Computed values

DFT (r2SCAN) run on F6PbRb2 (P-3m1), (01-11) face finished: ionization potential = 9.2 eV
DFT (r2SCAN) run on BeCdP4Zn2 (P21) finished: magnetic moment = 0.0 μ_B/atom
DFT (r2SCAN) run on B2Ta2W (P4/mbm), (1 0 0) face finished: surface formation energy = 3.9 J/m^2
hybrid DFT (HSE06) run on GeO3Sr (Pm-3m) finished: computed E_g (direct) = 2.80 eV, density ρ = 6.32 g/cm^3, E_hull (compound itself excluded from the hull) = 123 meV/atom [experimental value: smallest direct gap 3.5 eV (cubic perovskite); GeO3Sr (triclinic, P-1): density 4.47 g/cm³ (direct density measurement)]
DFT (r2SCAN) run on AsC18CaLi4 (P3m1) finished: density ρ = 2.44 g/cm^3, E_hull (compound itself excluded from the hull) = 16 meV/atom, E_coh per atom = 6.34 eV atom⁻¹, total DOS at the Fermi energy = 0.14 per eV per atom
DFT (r2SCAN) run on FeO6Sr2Ti (Fm-3m) finished: principal plasma energy ratio ħω_p,mid/ħω_p,max = 0.99, solar absorptivity of a planar surface = 68 %, light transmittance τ_v of a layer of thickness 10 nm under daylight illumination = 73 %, LSPR quality factor −ε′/ε″ (λ = 633 nm) = 0.00, reflectance R at λ = 633 nm = 16 %, red-green coordinate a* minus yellow-blue coordinate b* = 12
r2SCAN+rVV10 run on KPrSe2SnTe (P3m1), (11-20) face finished: surface formation energy = 0.7 J/m^2
DFT (r2SCAN) run on Ge2Mo (P6222), temperature: 300 (remark: without scattering by electrons) finished: maximum directional lattice thermal conductivity at 300 K from the Boltzmann transport equation with r2SCAN = 9.85 W/mK, average LTC at 300 K excluding isotope scattering, from r2SCAN Boltzmann transport calculations = 7.41 W/mK, lattice thermal conductivity κ_a at 300 K from r2SCAN BTE calculations = 5.27 W/mK, r2SCAN lattice thermal conductivity κ_L in the b direction at 300 K from the phonon Boltzmann equation = 5.27 W/mK, c-axis κ_lat at 300 K from first-principles Boltzmann transport (r²SCAN) = 9.85 W/mK
r2SCAN with the gap of HSE06, with independent particles run on As2Be2Ca (P-3m1) finished: film extinction coefficient at 365 nm = 1.01, Re(ñ) of the film at 365 nm = 3.72
r2SCAN linear response run on Co4Zn9 (I-43m), transition: Curie finished: T_C^MFA (linear response) = 1662 K, linear-response Curie–Weiss temperature Θ_CW = 1660 K, magnon band width W_mag (linear-response method) = 726 meV, spin-wave stiffness D from linear response = 500 meV Å²
hybrid DFT (HSE06) run on B4LaW (Pbam) finished: formation energy = -0.5 eV atom⁻¹
DFT (r2SCAN) run on CaNi4Pr3 (P-6m2) finished: formation energy = -0.2 eV atom⁻¹
DFT (r2SCAN) run on Co2Cs2PtTe6 (P21/c) finished: electronic contribution to the dielectric constant from r2SCAN = 12.96
r2SCAN+rVV10 run on F6NbO2 (Immm), (3 1 0) face (remark: perhaps lowered by a distortion) finished: surface formation energy = 0.1 J/m^2
r2SCAN+rVV10 run on CPa3 (Immm), (0 1 3) face finished: surface formation energy = 1.8 J/m^2
Boltzmann equation in PET-MAD, on a structure that the potential relaxed and DFT didn't run on Cs2O3Zr (Cmcm), temperature: 300 finished: mean lattice thermal conductivity κ_L at 300 K (BTE, machine learning potential) = 1.63 W/mK, lattice thermal conductivity along the most conductive direction at 300 K from the Boltzmann transport equation with a machine-learned potential = 3.22 W/mK, Boltzmann-transport lattice thermal conductivity κ_l along the poorest-conducting direction at 300 K from a machine-learned force field = 0.77 W/mK, κ_L anisotropy (max/min) at 300 K from the phonon BTE with an ML potential = 4.17, direction-averaged LTC in the isotopically pure limit at 300 K (MLP-based phonon BTE) = 1.65 W/mK, average fractional linewidth Γ/ω at T = 300 K from the phonon BTE with an ML potential = 5.24 %